Simulation summary

With MACE-MPA-0 (machine-learned potential), we obtain for ordered CdSi1.5Ge0.5O5 [#2] an E_form of -2.3 eV/atom. With DFT-HSE06, we obtain for CGe2Si2 [#160] an E_form of 0.4 eV/atom. Calculations on YNi4Sn [Cmmm] with MACE-MPA-0 (machine-learned potential) yield a lowest zone-center optical phonon frequency (negative if imaginary) of 73.01 1/cm. Calculations on Sr4Au4InAg3 [P1] with PET-OMAD-S (machine-learned potential) yield a volume of 25 Å³/atom. With DFT-HSE06, we obtain for K2ZnSe2 [Ibam] (on the lattice of K2ZnTe2) a calculated VBM–CBM gap of 2.5 eV. Calculations on Ni3Zr2Hf [#123] with HSEsol yield an electronic density of states near the Fermi level (within about 0.4 eV) of 0.762 states/eV per atom. Calculations on Au2V3 [#139] with DFT-HSE06 (remark: without LO-TO splitting) yield a highest-frequency Γ mode without LO–TO splitting of 326 1/cm. With DFT-r2SCAN, we obtain for Ba2RuInO6 [Fm-3m] (+0.5% biaxial strain in the (111) plane) (remark: not the ground state) a volume of 14 Å³/atom. In experiments on unstrained Ba2RuInO6 (P-3m1), the volume is 14.34 Å³/atom (diffraction). With PET-OMat-S (machine-learned potential), we obtain for ordered Mg0.5Hg0.5Si0.5Ge0.5As2 [#82] a bulk elastic modulus of 54 GPa. With DFT-PBEsol, we obtain for ZnMg2O3 [#63] a volume of 11 Å³/atom. With r²SCAN+D4, we obtain for Bi2AsSeS [#12] (remark: doubtful: it includes the strain energy of another functional's geometry) a Bi2AsS2–Bi2AsSe2 mixing energy (C2/m endmembers as reference) of -0.807 meV atom⁻¹. Calculations on MnRuPdAl [F-43m] (on the lattice of MnRuNiAl) with DFT-r2SCAN (remark: without LO-TO splitting) yield a highest-frequency Γ mode without LO–TO splitting of 344 1/cm.